{"compound": "BiK2Li", "space_group": "Cmcm, No. 63", "method": "HISS", "calculated band gap [eV]": 1.02}
{"compound": "chalcopyrite AgInTe2", "system": "uniaxially strained by +1.5% along [110]", "method": "DD-RSH-CAM", "calculated band gap [eV]": 1.07, "experiment": "unstrained AgInTe2 (chalcopyrite, I-42d): band gap = 0.97 eV (300 K)"}
{"compound": "YHBr2", "space_group": "P63/mmc", "system": "-2.4% biaxial strain in the (0001) plane", "method": "HSE06+D3", "calculated band gap [eV]": 4.68}
{"compound": "Ti3SnN2", "space_group": "P63/mmc", "method": "HSE06", "calculated band gap [eV]": 0.00}
{"compound": "CsIrS2", "space_group": "R3m", "method": "WC", "calculated band gap [eV]": 1.22}
{"compound": "BaPb3S5SeSr2", "space_group": "Cm, No. 8", "method": "PBEsol", "calculated band gap [eV]": 1.59}
{"compound": "Pt2W", "space_group": "I4/mmm, No. 139", "system": "lattice fixed to that of TaPt2", "method": "HISS+SOC", "calculated band gap [eV]": 0.00}
{"compound": "ClH2I3Y2", "space_group": "P3m1, No. 156", "method": "HSE06+D3", "calculated band gap [eV]": 3.97}
{"compound": "IrRh", "space_group": "P4/mmm, No. 123", "method": "PBEsol+DMFT", "calculated band gap [eV]": 0.00}
{"compound": "SnS", "space_group": "Fm-3m", "system": "on the lattice of ZnS", "method": "optB88-vdW", "calculated band gap [eV]": 0.00, "experiment": "unstrained SnS (orthorhombic, Pnma): band gap = 1.08 eV"}
{"compound": "Ge2Mo3SiTi3", "space_group": "P-62m, No. 189", "system": "uniaxially strained by +2% along [0001]", "method": "HSE06", "calculated band gap [eV]": 0.00}
{"compound": "Ga2InP3", "space_group": "Imm2, No. 44", "method": "PBEsol", "calculated band gap [eV]": 1.22}
{"compound": "BCRu4Sc2Si2", "space_group": "Amm2, No. 38", "method": "WC", "calculated band gap [eV]": 0.00}
{"compound": "Al3As5In2", "space_group": "I-4m2, No. 119", "method": "r²SCAN+SOC", "calculated band gap [eV]": 1.31}
{"compound": "Pb5S3Se2", "space_group": "Immm, No. 71", "method": "vdW-DF3-opt1", "calculated band gap [eV]": 0.24}
{"compound": "Ge2Sb2TiZr", "space_group": "P4mm, No. 99", "method": "HISS", "calculated band gap [eV]": 0.00}
{"compound": "Au2Nb", "space_group": "I4/mmm, No. 139", "method": "PBEsol", "calculated band gap [eV]": 0.00}
{"compound": "N3Sc2Ti", "space_group": "P-3m1, No. 164", "system": "lattice fixed to that of Sc2HfN3", "method": "PBEsol+SOC", "calculated band gap [eV]": 0.00}
{"compound": "AlInN2", "space_group": "P3m1, No. 156", "method": "mBJ", "calculated band gap [eV]": 1.52, "experiment": "Al0.5In0.5N (alloy, wurtzite, P63mc): optical gap = 2.56 eV (film, sputtered on sapphire, degenerate n-type 10^20-10^21 cm-3, Burstein-Moss shifted)"}
{"compound": "O7Sr2Ta2", "space_group": "Cmcm, No. 63", "system": "at a pressure of 20 GPa", "method": "HSE06", "calculated band gap [eV]": 4.06, "experiment": "O7Sr2Ta2 (Cmcm) at ambient pressure: band gap = 4.6 eV"}
{"compound": "B2 MnPd", "space_group": "Pm-3m", "system": "-1.2% biaxial strain in the (001) plane", "method": "TM", "remark": "not the ground state", "calculated band gap [eV]": 0.00, "experiment": "unstrained MnPd (P4/mmm): band gap = 0 eV (metallic, no gap)"}
{"compound": "Br4Cl2Cs5Rb", "space_group": "C2/m, No. 12", "method": "HSE12", "calculated band gap [eV]": 5.88}
{"compound": "Sr3In4", "space_group": "Immm", "method": "r2SCAN", "calculated band gap [eV]": 0.00}
{"compound": "CsI3Zn", "space_group": "Cmc2_1, No. 36", "system": "at a pressure of 6 GPa", "method": "HSE06", "calculated band gap [eV]": 3.66}